Relaxed structures from a DFT study of Ni on Nb's site in Nb2O5 (C2/c)

They can include metastable forms and reference structures, such as a clean host or a free molecule. Learned potentials proposed many of the starting structures, and made any amorphous part.

A periodic cell (Nb47NiO120, charge +4, atomic moments summing to 0.9 μB), relaxed in r2SCAN:
168
Lattice="-12.7944 0 -0.0595 -3.5454 7.3394 -10.813 -3.5454 -7.3394 -10.813" pbc="T T T"
O -17.517 -0.25 -20.94
O -7.292 0.391 -20.294
Ni -18.423 1.075 -20.033
O -10.212 -0.439 -19.629
O -12.738 0.304 -19.201
O -15.648 -0.269 -18.79
O -11.755 -2.088 -18.273
O -18.214 0.428 -18.28
Nb -16.313 1.338 -17.729
Nb -12.741 1.268 -17.665
O -14.547 2.035 -17.706
Nb -9.956 -1.217 -17.568
Nb -6.406 -1.209 -17.593
O -8.182 -0.47 -17.612
O -17.363 -2.064 -16.993
O -10.973 0.351 -16.964
O -17.383 2.839 -17.02
O -13.518 -0.249 -16.547
O -7.079 2.143 -16.541
O -7.105 -2.733 -16.426
O -16.311 0.362 -16.145
O -9.915 2.729 -16.097
O -9.917 -2.174 -16.02
O -12.456 -2.778 -15.583
O -6.057 -0.346 -15.579
O -12.433 2.086 -15.606
Nb -13.46 -1.191 -14.996
Nb -16.976 -1.118 -15.045
O -8.907 -4.46 -14.9
Nb -10.703 -3.695 -14.898
Nb -7.158 -3.743 -14.907
O -15.24 -1.95 -14.947
O -8.843 0.479 -14.912
Nb -10.63 1.205 -14.91
Nb -7.068 1.215 -14.946
O -15.218 2.874 -14.92
Nb -16.952 3.615 -14.919
Nb -13.419 3.631 -14.948
O -11.652 -0.355 -14.261
O -5.269 2.113 -14.277
O -11.68 4.555 -14.253
O -5.199 -2.79 -14.243
O -14.169 0.32 -13.81
O -7.776 2.749 -13.777
O -14.231 5.169 -13.806
O -14.224 -4.643 -13.682
O -7.735 -2.189 -13.724
O -10.663 -2.72 -13.358
O -17.025 -0.257 -13.442
O -10.643 2.191 -13.381
O -17.026 4.618 -13.4
O -17.022 -5.214 -13.335
O -13.162 -2.015 -12.962
O -6.745 0.36 -12.89
O -13.153 2.833 -12.878
O -6.723 -4.513 -12.825
O -6.774 5.29 -12.84
Nb -4.936 -3.481 -12.479
Nb -14.057 -3.482 -12.28
Nb -14.179 1.285 -12.258
O -15.965 2.002 -12.257
Nb -14.213 6.131 -12.278
Nb -11.369 -6.113 -12.228
O -15.948 -2.979 -12.181
Nb -7.745 -1.165 -12.203
Nb -11.3 -1.131 -12.211
O -9.529 -0.437 -12.197
Nb -4.963 1.283 -12.192
Nb -11.363 3.733 -12.197
Nb -7.785 3.708 -12.225
O -9.571 4.441 -12.201
Nb -4.953 6.155 -12.174
Nb -7.771 -5.998 -12.062
O -9.586 -5.353 -12.112
O -12.368 0.369 -11.577
O -12.546 -4.608 -11.54
O -5.934 -2.13 -11.524
O -5.982 2.819 -11.549
O -12.404 5.285 -11.525
O -8.487 -2.733 -11.061
O -14.886 -0.28 -11.11
O -8.499 2.164 -11.06
O -14.897 4.688 -11.02
O -8.458 7.077 -11.008
O -11.508 -7.051 -10.651
O -11.428 -2.211 -10.73
O -4.963 0.287 -10.67
O -11.353 2.741 -10.669
O -4.961 5.182 -10.634
O -4.554 -4.593 -10.442
O -7.322 -5.203 -10.153
O -13.935 -2.858 -10.229
O -7.465 -0.37 -10.182
O -13.877 2.089 -10.2
O -7.479 4.515 -10.163
O -16.047 -4.336 -10.05
Nb -14.893 -1.223 -9.554
O -10.303 -4.416 -9.543
Nb -12.114 -3.745 -9.543
Nb -8.493 -3.7 -9.523
O -3.879 -1.927 -9.488
Nb -5.675 -1.235 -9.469
O -10.289 0.454 -9.525
Nb -12.065 1.196 -9.518
Nb -8.497 1.187 -9.523
O -3.888 2.894 -9.491
Nb -14.905 3.609 -9.53
Nb -5.675 3.622 -9.477
O -10.276 5.334 -9.493
Nb -12.038 6.032 -9.485
Nb -8.475 6.039 -9.496
Nb -5.56 -6.331 -9.421
O -13.244 -5.298 -8.887
O -13.091 -0.374 -8.866
O -13.11 4.543 -8.86
O -6.683 -2.802 -8.849
O -6.705 2.077 -8.84
O -3.029 -4.727 -8.696
O -9.203 -2.169 -8.371
O -9.233 2.713 -8.353
O -2.81 0.293 -8.317
O -2.835 5.168 -8.315
O -5.661 -5.235 -7.962
O -12.114 -2.756 -8.019
O -12.084 2.168 -7.977
O -5.661 -0.266 -7.933
O -5.686 4.576 -7.926
O -8.169 -4.521 -7.49
O -14.622 -2.127 -7.538
O -8.188 0.357 -7.468
O -14.599 2.82 -7.492
O -4.567 -2.951 -6.902
Nb -6.4 -3.652 -6.831
Nb -12.771 -1.167 -6.844
Nb -9.19 -1.19 -6.829
O -10.998 -0.482 -6.817
Nb -6.395 1.283 -6.784
Nb -2.816 1.268 -6.775
O -4.601 1.991 -6.769
Nb -12.798 3.707 -6.801
Nb -9.236 3.693 -6.819
O -11.019 4.436 -6.825
Nb -2.801 -3.438 -6.462
O -13.814 0.346 -6.162
O -7.393 -2.092 -6.144
O -7.435 2.812 -6.13
O -9.918 -2.734 -5.669
O -3.55 -0.263 -5.592
O -9.953 2.193 -5.612
O -12.826 -2.198 -5.322
O -12.794 2.735 -5.256
O -6.391 0.293 -5.245
O -8.91 -0.349 -4.765
O -2.576 -2.762 -4.715
O -2.51 2.097 -4.708
O -5.326 -1.968 -4.075
Nb -7.113 -1.243 -4.108
O -11.728 0.442 -4.129
Nb -13.497 1.185 -4.108
Nb -9.951 1.179 -4.097
Nb -3.618 -1.083 -3.964
O -1.733 -0.352 -3.397
O -8.153 2.091 -3.387
O -4.269 0.376 -2.858
O -7.101 -0.272 -2.533
O -9.639 0.344 -2.066
O -12.433 -0.439 -1.448
O -2.369 0.424 -0.657

A periodic cell (Nb19NiO50, charge +5), relaxed in HSE06 with forces of up to 0.47 eV/Å left:
70
Lattice="6.3972 -7.3394 0.0298 -7.8231 -2.4465 5.3619 -4.9713 -7.3394 -5.4214" pbc="T T T"
O 1.084 -12.968 -4.621
Nb -1.028 -13.429 -4.011
Nb -3.501 -10.838 -3.992
O 1.893 -12.574 -3.608
O -1.747 -15.015 -3.259
O -1.722 -10.154 -3.349
O -4.276 -9.473 -2.855
O -7.073 -10.191 -2.601
O -0.712 -7.576 -2.588
O -0.747 -12.525 -2.523
O -3.212 -6.981 -2.209
O -3.257 -11.863 -2.015
O 3.155 -9.526 -1.97
Nb -7.706 -8.817 -1.534
O 0.393 -10.356 -1.366
Nb -4.226 -8.43 -1.36
O -6.022 -7.882 -1.444
Nb -1.432 -6.134 -1.377
Nb -4.319 -13.22 -1.306
O -6.099 -12.801 -1.33
Nb -1.422 -10.934 -1.348
Nb 2.094 -6.123 -1.306
O 0.332 -5.436 -1.348
Nb 2.168 -10.771 -0.948
O -8.832 -12.012 -0.702
O -2.454 -9.458 -0.722
O 4.004 -6.983 -0.586
O -2.491 -4.554 -0.608
O -2.834 -14.656 -0.479
O -4.144 -15.161 -0.262
O -4.937 -10.039 -0.153
O -4.973 -5.197 -0.186
O 1.442 -2.706 -0.138
O 1.487 -7.547 -0.023
O -1.528 -12.03 0.092
O -7.809 -9.606 0.061
O -1.508 -7.085 0.113
O -1.457 -2.189 0.167
O -7.621 -14.388 0.29
O -4.003 -12.601 0.635
O -10.249 -10.22 0.596
O -3.975 -7.676 0.646
O 2.464 -5.175 0.745
O -4.025 -2.738 0.68
Nb -1.95 -3.785 1.194
O -6.725 -11.709 1.334
Nb -8.49 -11.05 1.308
Nb -4.978 -10.995 1.334
O -0.414 -9.247 1.327
Ni -10.82 -8.672 1.328
O -6.832 -6.824 1.26
Nb -5.078 -6.168 1.303
Nb -2.227 -8.603 1.356
Nb -8.582 -6.045 1.35
O -0.278 -4.44 1.373
Nb 1.257 -8.443 1.536
O -3.102 -5.267 2.031
O -3.178 -10.15 2.051
O -9.71 -7.531 2.121
O -5.671 -9.548 2.585
O 0.682 -7.025 2.648
O -5.632 -4.683 2.556
O -2.151 -7.676 2.868
O -8.539 -5.144 2.85
O -4.646 -2.171 3.289
O -4.646 -7.046 3.401
Nb -2.964 -6.024 3.781
Nb -5.686 -3.636 4.026
Nb -2.872 -10.922 4.053
O -1.075 -10.337 4.092

A periodic cell (Nb19NiO50, charge +5), relaxed in HSE06 with forces of up to 0.23 eV/Å left:
70
Lattice="6.3972 -7.3394 0.0298 -7.8231 -2.4465 5.3619 -4.9713 -7.3394 -5.4214" pbc="T T T"
Nb -1.162 -13.452 -4.015
Nb -3.54 -10.788 -3.983
O 1.886 -12.316 -3.859
O -1.733 -10.186 -3.363
O -1.765 -15.063 -3.245
O -4.298 -9.444 -2.864
O -7.083 -10.222 -2.572
O -0.751 -7.589 -2.597
O -0.733 -12.57 -2.541
O -3.234 -6.958 -2.188
O -3.279 -11.877 -2.013
O 3.168 -9.532 -1.967
Nb -7.706 -8.838 -1.511
Nb -1.427 -10.965 -1.356
O 0.394 -10.363 -1.387
O -6.023 -7.893 -1.417
Nb -1.436 -6.13 -1.368
Nb -4.3 -13.247 -1.282
O -6.104 -12.888 -1.264
Nb -4.226 -8.413 -1.333
Nb 2.087 -6.122 -1.32
O 0.334 -5.452 -1.335
Nb 2.159 -10.764 -0.942
O -8.827 -12.015 -0.706
O -2.451 -9.476 -0.725
O 4.009 -6.961 -0.552
O -2.49 -4.55 -0.601
O -2.744 -14.637 -0.5
O -4.025 -15.189 -0.25
O -4.972 -5.196 -0.218
O 1.408 -2.762 -0.183
O -4.933 -10.049 -0.147
O 1.5 -7.555 -0.001
O -1.515 -12.04 0.077
O -7.824 -9.611 0.088
O -1.5 -7.093 0.125
O -1.455 -2.166 0.179
O -7.774 -14.383 0.309
O -6.667 -15.209 0.551
O -10.276 -10.333 0.579
O -3.974 -7.675 0.637
O -3.984 -12.617 0.66
O -4.031 -2.742 0.691
O 2.366 -5.193 0.769
Nb -1.941 -3.736 1.175
O -6.722 -11.73 1.329
Nb -8.499 -11.08 1.307
Nb -4.981 -11.012 1.339
O -0.42 -9.274 1.334
Ni -10.684 -8.726 1.348
Nb -2.221 -8.599 1.346
O -6.81 -6.818 1.282
Nb -5.077 -6.142 1.294
Nb -8.564 -6.044 1.413
O -0.292 -4.436 1.384
Nb 1.249 -8.462 1.547
O -3.108 -5.264 2.009
O -3.193 -10.139 2.077
O -9.583 -7.494 2.167
O -5.692 -9.574 2.59
O -5.618 -4.689 2.551
O 0.678 -7.049 2.671
O -2.156 -7.683 2.864
O -8.477 -5.07 2.872
O -4.654 -2.192 3.312
O -4.646 -7.061 3.399
Nb -2.972 -5.997 3.737
Nb -2.858 -10.891 4.039
Nb -5.699 -3.647 4.046
O -1.079 -10.294 4.125

A periodic cell (Nb19NiO50, charge +4, net moment 1 μB), relaxed in HSE06 with forces of up to 0.15 eV/Å left:
70
Lattice="6.3972 -7.3394 0.0298 -7.8231 -2.4465 5.3619 -4.9713 -7.3394 -5.4214" pbc="T T T"
Nb -1.16 -13.363 -4.105
Nb -3.584 -10.779 -4.003
O 1.296 -13.571 -3.785
O 1.721 -12.495 -3.49
O -1.745 -10.157 -3.393
O -1.749 -15.014 -3.303
O -4.289 -9.407 -2.879
O -0.824 -12.502 -2.584
O -7.065 -10.157 -2.595
O -0.724 -7.578 -2.649
O -3.148 -6.965 -2.164
O -3.304 -11.824 -2.023
O 3.149 -9.534 -2.003
Nb -7.704 -8.77 -1.553
Nb -1.418 -10.918 -1.401
O 0.412 -10.369 -1.408
O -6.006 -7.849 -1.433
Nb -1.426 -6.118 -1.352
Nb 2.086 -6.126 -1.378
O 0.34 -5.44 -1.36
Nb -4.309 -13.205 -1.294
O -6.095 -12.829 -1.309
Nb -4.213 -8.394 -1.337
Nb 2.188 -10.748 -0.925
O -8.865 -11.962 -0.752
O -2.436 -9.439 -0.75
O 3.919 -7.014 -0.614
O -2.484 -4.546 -0.633
O -2.722 -14.568 -0.52
O -3.998 -15.145 -0.22
O -4.923 -10.031 -0.182
O -4.942 -5.188 -0.232
O 1.402 -2.732 -0.187
O -1.507 -12 0.043
O -7.831 -9.571 0.041
O 1.446 -7.566 -0.046
O -7.922 -14.487 0.094
O -1.461 -7.083 0.131
O -1.485 -2.213 0.153
O -3.983 -12.593 0.639
O -10.291 -10.312 0.558
O -3.953 -7.669 0.611
O 2.294 -5.198 0.735
O -4.021 -2.731 0.707
O -6.72 -11.738 1.277
Nb -8.48 -11.074 1.256
Nb -4.955 -10.993 1.308
Ni -10.471 -8.74 1.338
Nb -2.206 -8.61 1.342
O -6.766 -6.776 1.276
Nb -4.991 -6.107 1.31
Nb -2.033 -3.871 1.278
O -0.408 -9.263 1.352
Nb -8.493 -6.006 1.354
O -0.315 -4.44 1.401
Nb 1.263 -8.412 1.532
O -3.205 -10.13 2.028
O -3.147 -5.258 1.971
O -9.546 -7.468 2.148
O -5.721 -9.574 2.528
O -5.645 -4.641 2.517
O 0.681 -7.014 2.653
O -2.185 -7.629 2.814
O -8.494 -5.059 2.831
O -4.699 -7.052 3.34
O -4.646 -2.142 3.3
Nb -2.97 -6.161 4.026
Nb -5.69 -3.616 4.008
Nb -2.866 -10.951 4.087
O -1.087 -10.298 4.128

A periodic cell (Nb19NiO50, charge +3, net moment 2 μB), relaxed in HSE06 with forces of up to 0.42 eV/Å left:
70
Lattice="6.3972 -7.3394 0.0298 -7.8231 -2.4465 5.3619 -4.9713 -7.3394 -5.4214" pbc="T T T"
O 1.495 -13.859 -4.436
Nb -1.099 -13.33 -4.139
Nb -3.638 -10.827 -4.012
Ni -3.266 -6.14 -3.568
O -1.73 -14.994 -3.371
O -1.72 -10.079 -3.381
O -4.25 -9.371 -2.871
O 2.304 -12.097 -2.754
O -0.734 -12.493 -2.616
O -7.173 -10.034 -2.586
O -0.645 -7.629 -2.51
O -3.248 -11.8 -2.115
O 3.184 -9.473 -2.03
O -3.166 -6.986 -1.941
Nb -4.136 -13.279 -1.449
Nb -1.364 -10.923 -1.376
O 0.426 -10.368 -1.355
Nb -7.862 -8.551 -1.412
Nb 2.174 -6.125 -1.439
O -6.005 -12.928 -1.294
Nb 2.237 -11.001 -1.309
Nb -4.268 -8.534 -1.255
O -6.055 -7.907 -1.343
Nb -1.345 -6.08 -1.289
O 0.412 -5.412 -1.34
O -2.61 -14.407 -0.696
O -8.855 -11.879 -0.732
O -2.419 -9.453 -0.712
O 3.957 -6.987 -0.674
O -2.397 -4.551 -0.652
O -4.908 -10.114 -0.203
O 1.492 -7.583 -0.125
O -4.904 -5.185 -0.145
O 1.462 -2.569 -0.102
O -1.51 -12.015 0.043
O -7.927 -14.422 0.085
O -7.984 -9.524 0.106
O -1.444 -2.15 0.121
O -5.656 -15.551 0.208
O -1.415 -7.079 0.179
O -4.005 -12.687 0.615
O -3.936 -2.787 0.636
O -3.933 -7.703 0.652
O 2.32 -5.171 0.734
O -10.311 -9.978 0.818
O -6.683 -11.733 1.327
Nb -4.879 -11.095 1.314
O -0.334 -9.261 1.328
Nb -2.126 -8.606 1.348
Nb 1.427 -8.581 1.347
O -6.755 -6.81 1.269
Nb -8.537 -6.166 1.268
Nb -4.955 -6.176 1.319
Nb -2.194 -3.695 1.339
Nb -8.427 -11.062 1.377
O -0.368 -4.28 1.382
O -3.167 -10.147 1.961
O -9.497 -7.73 2.037
O -3.155 -5.226 2.024
O -5.664 -9.54 2.452
O -5.687 -4.632 2.47
O 0.752 -7.068 2.586
O -8.57 -5.163 2.729
O -2.18 -7.628 2.827
O -4.669 -7.013 3.344
O -4.683 -2.104 3.338
Nb -5.649 -3.662 3.926
Nb -2.855 -10.987 4.014
O -1.06 -10.359 4.004
Nb -2.874 -6.071 4.022

A periodic cell (Nb19NiO50, charge +2, net moment 1 μB), relaxed in HSE06 with forces of up to 0.33 eV/Å left:
70
Lattice="6.3972 -7.3394 0.0298 -7.8231 -2.4465 5.3619 -4.9713 -7.3394 -5.4214" pbc="T T T"
O 1.524 -13.892 -4.462
Nb -1.085 -13.33 -4.136
Nb -3.639 -10.833 -4.006
Ni -3.22 -6.204 -3.615
O -1.726 -14.985 -3.408
O -1.73 -10.108 -3.359
O -4.255 -9.403 -2.85
O 2.319 -12.137 -2.762
O -0.724 -12.51 -2.604
O -7.152 -10.017 -2.607
O -0.658 -7.621 -2.497
O -3.247 -11.816 -2.106
O 3.155 -9.482 -2.057
O -3.135 -7.015 -1.951
Nb -4.13 -13.287 -1.436
Nb -1.366 -10.915 -1.379
O 0.429 -10.383 -1.361
Nb -7.833 -8.543 -1.411
O -6.02 -7.846 -1.396
Nb 2.169 -6.122 -1.422
O -6.002 -12.921 -1.294
Nb 2.235 -11.034 -1.339
Nb -4.273 -8.522 -1.251
Nb -1.353 -6.084 -1.279
O 0.408 -5.411 -1.333
O -2.605 -14.401 -0.683
O -8.849 -11.881 -0.726
O -2.4 -9.448 -0.699
O 3.951 -6.99 -0.681
O -2.407 -4.552 -0.659
O -4.908 -10.083 -0.192
O 1.477 -7.588 -0.126
O -4.907 -5.17 -0.123
O 1.443 -2.631 -0.12
O -1.517 -12.014 0.041
O -7.902 -14.431 0.086
O -7.811 -9.482 0.074
O -1.463 -2.157 0.092
O -5.61 -15.593 0.187
O -1.419 -7.068 0.19
O -4.028 -12.69 0.62
O -3.945 -2.785 0.636
O -3.94 -7.682 0.666
O 2.329 -5.181 0.738
O -10.267 -10.065 0.772
O -6.751 -11.667 1.262
Nb -4.989 -11.113 1.306
Nb -8.605 -10.976 1.348
O -0.341 -9.25 1.34
Nb 1.426 -8.591 1.347
O -6.753 -6.782 1.287
Nb -8.553 -6.166 1.262
Nb -2.196 -3.687 1.331
Nb -2.153 -8.618 1.363
Nb -4.96 -6.144 1.356
O -0.379 -4.289 1.381
O -3.173 -10.135 1.974
O -9.474 -7.741 2.019
O -3.146 -5.219 2.034
O -5.67 -9.537 2.468
O 0.757 -7.073 2.596
O -5.65 -4.611 2.55
O -8.588 -5.162 2.727
O -2.182 -7.623 2.836
O -4.666 -7.012 3.359
O -4.661 -2.086 3.356
Nb -2.869 -10.984 3.985
O -1.072 -10.357 4.015
Nb -2.866 -6.063 4.034
Nb -5.645 -3.613 4.011

A periodic cell (Nb19NiO50, charge +1), relaxed in HSE06 with forces of up to 0.29 eV/Å left:
70
Lattice="6.3972 -7.3394 0.0298 -7.8231 -2.4465 5.3619 -4.9713 -7.3394 -5.4214" pbc="T T T"
O 1.407 -13.932 -4.448
Nb -0.851 -13.374 -4.108
Nb -3.562 -10.942 -4.048
Ni -3.345 -6.211 -3.678
O -1.686 -14.966 -3.425
O -1.722 -10.117 -3.357
O 2.261 -12.135 -2.758
O -4.222 -9.484 -2.834
O -0.7 -12.502 -2.584
O -7.143 -10.022 -2.614
O -0.688 -7.609 -2.518
O -3.224 -11.849 -2.09
O 3.151 -9.487 -2.044
O -3.174 -7.03 -1.955
Nb -4.141 -13.3 -1.417
Nb -1.376 -10.917 -1.353
Nb -7.823 -8.536 -1.416
O -6.023 -7.856 -1.42
Nb 2.184 -6.101 -1.37
O -5.999 -12.865 -1.327
Nb 2.218 -11.045 -1.342
O 0.414 -10.373 -1.342
Nb -4.249 -8.526 -1.312
Nb -1.38 -6.091 -1.314
O 0.397 -5.427 -1.324
O -2.592 -14.396 -0.683
O -8.837 -11.852 -0.724
O -2.409 -9.445 -0.689
O 3.971 -6.994 -0.693
O -2.417 -4.553 -0.671
O -4.918 -10.07 -0.165
O 1.479 -7.582 -0.116
O -4.92 -5.161 -0.11
O 1.465 -2.657 -0.115
O -7.9 -14.361 0.082
O -1.516 -12.011 0.059
O -7.815 -9.469 0.075
O -1.455 -2.168 0.092
O -5.605 -15.559 0.193
O -1.436 -7.06 0.166
O -4.029 -12.672 0.625
O -3.94 -2.777 0.647
O -10.303 -10.083 0.741
O -3.953 -7.674 0.685
O 2.459 -5.208 0.736
O -6.771 -11.641 1.278
Nb -5.002 -11.088 1.316
Nb -8.635 -10.972 1.326
O -0.343 -9.222 1.334
O -6.77 -6.78 1.295
Nb -8.592 -6.199 1.274
Nb -2.169 -3.687 1.322
Nb -2.168 -8.601 1.364
Nb 1.435 -8.59 1.353
Nb -4.977 -6.146 1.369
O -0.351 -4.3 1.363
O -3.168 -10.133 1.978
O -9.544 -7.743 1.986
O -3.137 -5.209 2.018
O -5.654 -9.53 2.521
O 0.766 -7.076 2.604
O -5.633 -4.611 2.588
O -8.607 -5.186 2.734
O -2.176 -7.605 2.833
O -4.65 -2.078 3.349
O -4.66 -6.995 3.366
Nb -2.881 -10.991 3.983
O -1.085 -10.376 3.967
Nb -2.863 -6.026 4.022
Nb -5.669 -3.573 4.039

A periodic cell (Nb19NiO50, net moment 1 μB), relaxed in HSE06 with forces of up to 0.16 eV/Å left:
70
Lattice="6.3972 -7.3394 0.0298 -7.8231 -2.4465 5.3619 -4.9713 -7.3394 -5.4214" pbc="T T T"
Nb -0.535 -13.526 -4.06
Nb -3.504 -11.048 -4.086
O -5.179 -6.729 -4.025
Ni -3.416 -6.107 -3.784
O -1.681 -15.002 -3.405
O -1.747 -10.101 -3.379
O 2.243 -12.018 -2.839
O -4.241 -9.524 -2.821
O -0.721 -12.471 -2.607
O -7.135 -10.043 -2.618
O -0.726 -7.585 -2.557
O -3.237 -6.952 -2.088
O -3.247 -11.891 -2.049
O 3.155 -9.455 -2.011
Nb -4.188 -13.376 -1.354
Nb -1.403 -10.968 -1.399
Nb 2.188 -11 -1.354
O 0.388 -10.358 -1.365
Nb -7.816 -8.529 -1.426
Nb -4.229 -8.519 -1.377
O -6.033 -7.876 -1.388
Nb -1.409 -6.062 -1.375
O 0.378 -5.42 -1.352
O -6.016 -12.852 -1.314
Nb 2.182 -6.058 -1.296
O -2.519 -14.371 -0.68
O -8.841 -11.875 -0.712
O -2.437 -9.441 -0.725
O -2.435 -4.542 -0.702
O 3.992 -6.985 -0.642
O -4.94 -10.024 -0.144
O 1.477 -7.57 -0.102
O -4.93 -5.142 -0.136
O 1.46 -2.666 -0.105
O -4.932 -15.108 -0.026
O -7.839 -14.411 0.083
O -1.488 -11.984 0.077
O -7.835 -9.491 0.064
O -1.475 -7.061 0.086
O -1.451 -2.168 0.099
O -3.945 -2.771 0.632
O -3.976 -12.565 0.667
O -10.349 -10.049 0.68
O -3.954 -7.642 0.668
O 2.454 -5.194 0.683
O -6.785 -11.612 1.301
Nb -8.636 -10.967 1.295
Nb -5.005 -11.022 1.331
O -0.339 -9.186 1.329
Nb -2.156 -8.591 1.331
O -6.769 -6.751 1.305
Nb -8.582 -6.15 1.275
O -0.355 -4.326 1.337
Nb -2.143 -3.698 1.317
Nb 1.47 -8.575 1.368
Nb -4.965 -6.124 1.352
O -3.153 -10.107 1.988
O -9.582 -7.718 1.953
O -3.147 -5.205 2.004
O -5.622 -9.514 2.589
O 0.758 -7.08 2.62
O -5.641 -4.61 2.598
O -2.171 -7.579 2.791
O -8.59 -5.174 2.762
O -4.653 -2.095 3.348
O -4.647 -6.985 3.37
Nb -2.879 -10.972 4.007
O -1.089 -10.331 3.997
Nb -2.875 -6.058 4.038
Nb -5.693 -3.572 4.06

A periodic cell (Nb19NiO50, charge -1), relaxed in HSE06 with forces of up to 0.18 eV/Å left:
70
Lattice="6.3972 -7.3394 0.0298 -7.8231 -2.4465 5.3619 -4.9713 -7.3394 -5.4214" pbc="T T T"
Nb -0.53 -13.536 -4.082
O -5.169 -6.723 -4.075
Nb -3.522 -11.11 -4.035
Ni -3.414 -6.07 -3.843
O -1.678 -15.027 -3.422
O -1.756 -10.111 -3.384
O 2.231 -12.011 -2.857
O -4.254 -9.547 -2.811
O -0.707 -12.51 -2.621
O -7.133 -10.058 -2.639
O -0.739 -7.591 -2.567
O -3.248 -6.952 -2.129
O -3.224 -11.941 -2.016
O 3.133 -9.457 -2.013
O -6.066 -12.787 -1.366
Nb -1.526 -11.056 -1.407
Nb 2.121 -10.994 -1.368
O 0.339 -10.416 -1.403
Nb -7.826 -8.529 -1.419
Nb -4.228 -8.515 -1.388
O -6.025 -7.89 -1.401
Nb -1.438 -6.062 -1.39
O 0.359 -5.436 -1.361
Nb 2.166 -6.065 -1.301
Nb -4.331 -13.623 -1.192
O -2.393 -14.344 -0.683
O -8.854 -11.884 -0.709
O -2.455 -9.45 -0.717
O 3.979 -6.999 -0.659
O -2.453 -4.558 -0.718
O -4.902 -14.963 -0.058
O -4.95 -10.019 -0.138
O 1.462 -7.59 -0.11
O -4.946 -5.154 -0.14
O 1.461 -2.692 -0.053
O -7.852 -14.417 0.064
O -1.466 -11.969 0.132
O -7.834 -9.506 0.063
O -1.493 -7.072 0.068
O -1.466 -2.179 0.095
O -3.965 -2.786 0.624
O -3.962 -12.553 0.679
O -10.35 -10.053 0.662
O -3.962 -7.646 0.66
O 2.441 -5.226 0.675
O -6.795 -11.624 1.297
Nb -8.653 -10.988 1.294
Nb -5.015 -11.03 1.322
O -0.35 -9.197 1.329
Nb -2.159 -8.608 1.316
O -6.763 -6.772 1.329
Nb -8.563 -6.153 1.273
O -0.377 -4.348 1.319
Nb -2.164 -3.704 1.303
Nb 1.466 -8.563 1.382
Nb -4.964 -6.13 1.352
O -9.579 -7.71 1.931
O -3.158 -10.114 1.99
O -3.174 -5.217 1.999
O -5.635 -9.521 2.583
O 0.758 -7.133 2.633
O -5.655 -4.632 2.616
O -2.179 -7.583 2.774
O -8.593 -5.186 2.774
O -4.666 -7.003 3.362
O -4.65 -2.127 3.361
Nb -2.895 -10.99 3.996
O -1.102 -10.349 4.007
Nb -2.876 -6.051 4.023
Nb -5.704 -3.597 4.087

A periodic cell (Nb19NiO50, charge -2, net moment 1 μB), relaxed in HSE06 with forces of up to 0.27 eV/Å left:
70
Lattice="6.3972 -7.3394 0.0298 -7.8231 -2.4465 5.3619 -4.9713 -7.3394 -5.4214" pbc="T T T"
Nb -0.552 -13.532 -4.08
O -5.215 -6.72 -4.075
Nb -3.525 -11.124 -4.026
Ni -3.456 -6.059 -3.863
O -1.679 -15.028 -3.409
O -1.753 -10.132 -3.393
O 2.141 -11.879 -2.791
O -4.249 -9.533 -2.821
O -0.711 -12.504 -2.604
O -7.116 -10.063 -2.623
O -0.755 -7.586 -2.592
O -3.264 -6.951 -2.117
O -3.229 -11.919 -2.032
O 3.15 -9.41 -2.004
O -6.057 -12.779 -1.376
Nb -1.524 -11.06 -1.406
O 0.293 -10.354 -1.356
Nb -7.818 -8.534 -1.416
Nb -4.222 -8.51 -1.385
O -6.021 -7.885 -1.398
Nb -1.466 -6.06 -1.407
O 0.347 -5.445 -1.373
Nb 2.092 -10.939 -1.333
Nb 2.149 -6.069 -1.304
Nb -4.337 -13.629 -1.191
O -2.393 -14.347 -0.684
O -8.812 -11.924 -0.746
O -2.461 -9.441 -0.718
O 3.982 -6.999 -0.66
O -2.457 -4.548 -0.712
O -4.91 -14.964 -0.098
O -4.941 -10.014 -0.131
O 1.469 -7.599 -0.115
O -4.959 -5.129 -0.119
O 1.463 -2.733 -0.068
O -7.848 -14.426 0.067
O -1.473 -11.973 0.133
O -7.808 -9.51 0.062
O -1.489 -7.065 0.056
O -1.457 -2.176 0.101
O -10.258 -10.206 0.561
O -3.961 -12.562 0.675
O -3.957 -7.638 0.662
O 2.431 -5.24 0.672
O -3.946 -2.759 0.698
O -6.766 -11.644 1.28
Nb -8.655 -11.014 1.279
Nb -5.012 -11.034 1.327
O -0.353 -9.195 1.331
Nb -2.162 -8.61 1.298
O -6.766 -6.784 1.326
Nb -8.57 -6.163 1.285
O -0.378 -4.35 1.32
Nb -2.169 -3.706 1.313
Nb 1.46 -8.553 1.399
Nb -4.979 -6.119 1.361
O -9.59 -7.683 1.926
O -3.142 -10.109 1.989
O -3.152 -5.229 1.991
O -5.639 -9.52 2.576
O 0.763 -7.118 2.614
O -5.627 -4.662 2.618
O -2.163 -7.593 2.766
O -8.588 -5.182 2.778
O -4.661 -7.024 3.361
O -4.645 -2.127 3.369
Nb -2.892 -10.988 4.002
O -1.082 -10.361 4.009
Nb -2.858 -6.076 4.011
Nb -5.688 -3.611 4.11
